{"compound": "orthorhombic Hg2KMo2NbSe4Te2", "space_group": "Amm2, #38", "method": "r²SCAN+rVV10", "volume [Å³/atom]": 24}
{"compound": "Cd2TiNbO6", "space_group": "R-3", "method": "r2SCAN meta-GGA", "volume [Å³/atom]": 15}
{"compound": "trigonal Lu2O2S", "space_group": "P-3m1, #164", "method": "r²SCAN+rVV10", "volume [Å³/atom]": 15}
{"compound": "trirutile-type NiO6Ta2", "observed": "volume 11.33 Å³/atom (diffraction)", "method": "r²SCAN+U", "volume [Å³/atom]": 11}
{"compound": "trigonal As2InO6", "space_group": "P-31m, #162", "method": "r²SCAN+rVV10", "volume [Å³/atom]": 11}
{"compound": "rhombohedral As3Se2", "space_group": "R-3m, #166", "method": "vdW-DF3-opt2", "volume [Å³/atom]": 22}
{"compound": "TiTaRe2", "space_group": "Fm-3m", "method": "DFT (PBEsol)", "volume [Å³/atom]": 15}
{"compound": "AgBiS2", "space_group": "C2/c", "observed": "AgBiS2 (P-3m1): volume 22.79 Å³/atom (diffraction)", "method": "r2SCAN meta-GGA", "volume [Å³/atom]": 24}
{"compound": "Sr2La", "space_group": "P4/nmm", "method": "revTPSS", "volume [Å³/atom]": 47}
{"compound": "orthorhombic BiCrMnO5", "space_group": "Pbam, #55", "method": "r²SCAN+U", "volume [Å³/atom]": 12}
{"compound": "monoclinic AgLaO6TeZn", "space_group": "P21, #4", "method": "r2SCAN meta-GGA", "volume [Å³/atom]": 12}
{"compound": "orthorhombic ordered Ba0.5Sr0.5ZrSe0.5S2.5", "space_group": "Pmc21, #26", "method": "HSE06 hybrid DFT", "volume [Å³/atom]": 25}
{"compound": "monoclinic FeMn3Ni6", "space_group": "C2/m, #12", "method": "r2SCAN meta-GGA", "volume [Å³/atom]": 12}
{"compound": "rhombohedral ordered YInTe1.5Se0.5", "space_group": "R3m, #160", "method": "r2SCAN meta-GGA", "volume [Å³/atom]": 33}
{"compound": "Rb2Sn2O3", "space_group": "I213", "observed": "Rb2Sn2O3 (R-3m): volume 23.07 Å³/atom (diffraction)", "method": "r²SCAN+rVV10", "volume [Å³/atom]": 22}
{"compound": "trigonal CoGaTe3", "space_group": "P-3m1, #164", "method": "r²SCAN+rVV10", "volume [Å³/atom]": 25}